Simulation summary

LDA predicts that GeBi2Te4 in No. 160 has a formation energy of -0.13 eV/atom. Experimentally, GeBi2Te4 (alloy, R-3m) has a formation enthalpy of -114 kJ/mol (quantitative DTA).